Calculated properties

Compound  Symmetry  Case  Functional  Remark  Result  experiment
GaBP$_{2}$  P3m1, trigonal  (0001)-plane biaxial strain: +3.6%, cell clamped out of plane  PBEsol  -  calculated band gap 0.54 eV  -
cubic Mg$_{2}$Si  -  +2.4% [111] uniaxial strain  r2SCAN  -  lattice constant a 6.363 Å; density 1.978 g/cm³; mean distance to the nearest neighbour 2.740 Å; shortest distance from Mg to its first shell of neighbours 2.740 Å; longest distance from Mg to its first shell of neighbours 2.801 Å; mean transverse strain -0.373 %  unstrained Mg2Si (CaF2 type, Fm-3m): a = 6.351 Å (300 K); unstrained Mg2Si (Fm-3m): density = 1.94 g/cm³ (300 K)
hcp Ru  P6$_{3}$/mmc, hexagonal  -  SCAN  -  volume 13.4 Å³ per atom  volume = 13.57 Å³/atom (diffraction)
Y2C  R-3m  -3% uniaxial strain along [0001]  PBEsol  -  mean transverse strain 0.383 %  -
Fe$_{3}$Ag  Pm-3m, cubic  -  MACE-MPA-0 (machine-learned potential)  -  formation energy 0.34 eV per atom  -
LaScO$_{3}$  P-6m2, hexagonal  3 GPa  PET-OMAD-S (machine-learned potential)  -  volume 18.2 Å³ per atom  LaScO3 (Pnma) at ambient pressure: volume = 13.31 Å³/atom (diffraction)
ZnO  F-43m, cubic  (001)-plane biaxial strain: +1%  PBEsol  -  mean electron effective mass 0.12 electron masses  unstrained ZnO (P63mc): electron mass = 0.26 m_e (average over directions if wurtzite)
K2PtBr4  P4/mmm  -1% biaxial strain in the (001) plane  PBEsol  -  energy relative to the unstrained cell 0.688 meV/atom; mean in-plane stress, positive in tension -0.304 GPa  -
elpasolite Cs$_{2}$AgSbCl$_{6}$  -  4 GPa  PBEsol  without LO-TO splitting  highest zone-center phonon frequency 318 cm⁻¹  Cs2AgSbCl6 (Fm-3m) at ambient pressure: highest zone-centre phonon = 288 cm⁻¹ (powder, Raman)
rock-salt CaSe  Fm-3m  -  rSCAN  -  volume 26.1 Å³ per atom  -
Al2InN3  P-3m1  on the lattice of Sc2InN3  PBE  -  calculated band gap 0.71 eV  -
TiNb$_{2}$CN$_{2}$  P-6m2, hexagonal  -  SevenNet-l3i5 (machine-learned potential)  -  elastic constant C44 76.74 GPa; Poisson's ratio (Hill average) 0.305; longitudinal speed of sound in a polycrystal 7.497 km/s; transverse speed of sound in a polycrystal 3.970 km/s; elastic Debye temperature 591.2 K  -